- BaPb₃S₂Se₄Sr₂ in C2: DFT-r2SCAN volume 30.3 Å³ per atom
- InNbSn in Cmcm: DFT-PBEsol lowest optical phonon at the zone centre (negative if imaginary) 71.07 cm⁻¹
- AsCa₄ClSSe in I-4m2, -1% [100] uniaxial strain: DFT (LDA) volume 23.5 Å³ per atom
- ordered Cd₀.₂₅Hg₀.₂₅Zn₀.₅S in R3m: DFT-r2SCAN hole mass (harmonic mean over directions) 0.410 m_e
- Hf₂InC (hafnium indium carbide) in R3m: DFT-PBEsol resistivity at 300 K 12.3 μΩ cm [observed: Hf2InC (211 MAX phase, P63/mmc): resistivity 55 μΩ cm (300 K)]
- InY in Cmcm: DFT-HSE06 (remark: doubtful: it relaxed to a cell whose proportions differ from the given one's by over 8%; without LO-TO splitting) highest zone-center phonon frequency 166 cm⁻¹
- AsAuCu₂Te₄ in I-42m, at the lattice parameters of AgCu₂AsTe₄: DFT-r2SCAN mean distance to the nearest neighbour 2.596 Å, mean distance from the Au site to its 4 nearest neighbours 2.724 Å
- CaLaRu₂Sn₂ in P4mm, (001)-plane biaxial strain: +3%: MACE-MPA-0 (machine-learned potential) lowest optical phonon at the zone centre (negative if imaginary) 68.30 cm⁻¹
- Ti6HfNb2In3 in Cmmm: DFT-r2SCAN volume 18.7 Å³ per atom
- Mg₂S₃Sr in P-3m1: PET-MAD-S 1.6 (machine-learned potential) bulk modulus 68 GPa
- Ti3Ru4Pt in Pmmm: DFT (LDA) (remark: doubtful: it includes the strain energy of another functional's geometry) formation energy -0.49 eV per atom
- SeTi₂ in P4/nmm: HSE12s+SOC density of states within about 0.2 eV of the Fermi level 0.509 states/eV per atom
- GeO₈Sc₄ in C2/m: DFT-PBEsol lowest optical phonon at the zone centre (negative if imaginary) 102.4 cm⁻¹, mean electronic relative permittivity 4.442, long-wavelength refractive index (mean over directions) 2.108
- Cr₄N in Cmmm, 7.5 GPa: SCAN volume 10.0 Å³ per atom
- NiO (nickel monoxide) in Cmcm: DFT-HSE06 calculated band gap 3.45 eV [observed: NiO (Fm-3m): band gap 4.2 eV (probably optical gap)]
- TaNb2AlB8 in P6/mmm: MS-PBEl (remark: doubtful: it includes the strain energy of another functional's geometry) formation energy -0.52 eV per atom
- AlKS₂ in Ama2: DFT (LDA) mean electron effective mass 0.35 electron masses
- L12 Ni3Ge in Pm-3m, -4.5% biaxial strain in the (111) plane, other dimensions held: CHGNet 0.3.0 (machine-learned potential) (remark: without LO-TO splitting) highest zone-center phonon frequency 287 cm⁻¹
- CuHfIr in Cmcm, (010)-plane biaxial strain: +1.6%: DFT-r2SCAN volume 16.3 Å³ per atom
- HgTe₂Tl₂ in P2₁/m: SG4 volume 30.8 Å³ per atom
- CrB4 in Immm, -1.6% biaxial strain in the (001) plane: DFT-r2SCAN (remark: without LO-TO splitting) highest zone-center phonon frequency 975 cm⁻¹
- Sr2LuWO6 in C2/m: DFT-PBEsol (remark: without LO-TO splitting) highest zone-center phonon frequency 799 cm⁻¹
- Al₂Se₅Zn₂ in P-3m1: HSE06+D3 volume 22.4 Å³ per atom
- B₂Ba₂MgO₆ in C2/m: PET-OMat-S (machine-learned potential) volume 13.0 Å³ per atom [observed: B2Ba2MgO6 (R-3m): volume 12.38 Å³/atom (diffraction)]
- BCaCo₂P in I4mm: r2SCAN+rVV10 formation energy -0.61 eV per atom
- Al₂InP₃ in P6₃22, (10-10)-plane biaxial strain: -1.2%: PET-OMAD-S (machine-learned potential) volume 17.4 Å³ per atom
- Cu₄PdSc in F-43m: DFT-HSE06 density of states within about 0.4 eV of the Fermi level 0.469 states/eV per atom, highest zone-centre vibration of the computed cell 322.7 cm⁻¹
- KLaO₆Ti₂ in C2/m: HSE06+BSE (remark: doubtful) binding energy of the lowest direct exciton 1.225 eV, energy of the lowest bright exciton 3.987 eV, refractive index at 589 nm with excitons 1.977
- GaNiY in P-6m2: AM05 calculated band gap 0.00 eV
- CaInO6I in P312: PET-MAD-S 1.6 (machine-learned potential) (remark: without LO-TO splitting) highest zone-center phonon frequency 694 cm⁻¹
- GaInTiY in F-43m, at the lattice parameters of YScInGa: r2SCAN+D3(BJ) net magnetic moment 0.47 μB per atom
- HI₂Nd in P6₃/mmc: HSE12s calculated band gap 3.54 eV